First-principles data

Within MVS, triclinic ordered Hf₂.₅Zr₀.₅Se₄ [P1, No. 1] (-0.5% strain applied along the [001] axis) is found to have a D(E) averaged from about 0.4 eV below to about 0.4 eV above E_F of 0.431 states/eV per atom.

Within DFT (PBEsol), PdSn3P4 [Pmm2] is found to have an atomic volume of 24.2 Å³/atom.

rhombohedral C₆H₁₈Cr₂N₁₂ [R3̄, No. 148] (at 4 gigapascals) was studied in r2SCAN+rVV10, where its electron band mass equals 2.81 m0.

monoclinic S₃Zr₂ [C2/m, No. 12] was studied in DFT-LDA, where its D(E) averaged from about 0.2 eV below to about 0.2 eV above E_F equals 0.485 states/eV per atom.

Measurements on unstrained O3SrTi (cubic perovskite, Pm-3m) find a highest zone-centre phonon of 544 cm⁻¹ (single crystal, 300 K, infrared ellipsometry). Within DFT (PBEsol), cubic O₃SrTi (under biaxial strain of +2.4% in the (111) plane, other dimensions fixed) (remark: without LO-TO splitting) is found to have a top zone-centre optical mode of 494 cm⁻¹.

Within DFT (PBEsol), tetragonal NbNi₁₂Sb₂Zr [I4/mmm, No. 139] is found to have a D(E) averaged from about 0.4 eV below to about 0.4 eV above E_F of 0.575 states/eV per atom, a polycrystalline shear modulus in the Voigt-Reuss-Hill approximation of 83.46 GPa, a Hill Young's modulus E_H of 219.7 GPa, an elastic stiffness c11 of 276.1 GPa, an elastic stiffness c12 of 160.9 GPa and an elastic stiffness c13 of 157.0 GPa.

rhombohedral AsB₂Sb [R3m, No. 160] (lattice parameters set to B₂PSb values) was studied in rev-vdW-DF2, where its calculated smallest valence-to-conduction band gap at the same k-point equals 1.396 eV.

tetragonal AgBr₅ClCs₂Si [I4mm, No. 107] was studied in PET-OMAD-S (machine-learned potential), where its B_0 equals 29 GPa.

rhombohedral Ga₂GeMgO₆ [R3, No. 146] (lattice parameters set to MgGa₂SnO₆ values) was studied in DFT (PBEsol), where its orientationally averaged effective hole mass (harmonic average) equals 1.964 m0 and its 50th-percentile optical transition energy equals 8.849 eV.

Within PET-OMat-S (machine-learned potential), CaNiSi2 [Cmmm] is found to have a B_0 of 92 GPa.

tetragonal Co₄FeSnZn₂ [P4/mmm, No. 123] was studied in DFT (PBEsol), where its lowest optical-branch frequency at the BZ center (negative for an imaginary mode) equals 96.10 cm⁻¹.

Within DFT (PBEsol), triclinic Ag₂CoSb₈ [P1̄, No. 2] is found to have an atomic volume of 24.1 Å³/atom.

rutile VO2 [P42/mnm] (+1.5% shear strain between [110] and [001]) was studied in vdW-DF, where its D(E) averaged from about 0.2 eV below to about 0.2 eV above E_F equals 0.504 states/eV per atom, its near-E_F spin polarization equals 98.97 % and its maximum local spin moment equals 1.023 μB.

rhombohedral BiF₆V [R3̄, No. 148] was studied in DFT (r2SCAN) (remark: doubtful), where its unit cell dimension c equals 14.76 Å.

Within MACE-MPA-0 (machine-learned potential), Rh7Co [I4/mmm] is found to have an atomic volume of 13.9 Å³/atom.

Within r2SCAN+D3(BJ), orthorhombic C₅H₁₀CdN₄O₄S₂ [P2₁2₁2₁, No. 19] (at 2 gigapascals) is found to have a lowest optical-branch frequency at the BZ center (negative for an imaginary mode) of 39.86 cm⁻¹.

Within optB88-vdW, a 2D sheet of Cs₂O is found to have a lowest optical-branch frequency at the BZ center (negative for an imaginary mode) of 53.89 cm⁻¹.

Within DFT (r2SCAN), Ru2Co4Ag [R3m] is found to have a D(E) averaged from about 0.2 eV below to about 0.2 eV above E_F of 0.866 states/eV per atom, a near-E_F spin polarization of -28.14 % and a maximum local spin moment of 1.975 μB.

monoclinic AsClSe [P2₁/m, No. 11] was studied in DFT-LDA, where its electron band mass equals 0.26 m0.

La2ScAlO6 [P-6m2] was studied in DFT (PBEsol), where its atomic volume equals 17.4 Å³/atom.

Within DFT (r2SCAN), vacancy-ordered double perovskite Cl₆PtRb₂ [Fm3̄m, No. 225] ((001) in-plane biaxial strain of -0.5%) (remark: doubtful) is found to have an electron band mass of 0.74 m0.

trigonal LuN₂Y [P3̄m1, No. 164] (at 8 gigapascals) was studied in DFT (r2SCAN), where its atomic volume equals 13.5 Å³/atom.

Within LDA+U+SOC, orthorhombic BrO₂U [Cmcm, No. 63] is found to have a maximum local spin moment of 0.205 μB and a maximum absolute m_orb over all atomic sites of 0.404 μB.

Within HSE12s, rhombohedral O₁₂WY₆ [R3̄, No. 148] is found to have a calculated smallest valence-to-conduction band gap at the same k-point of 4.876 eV.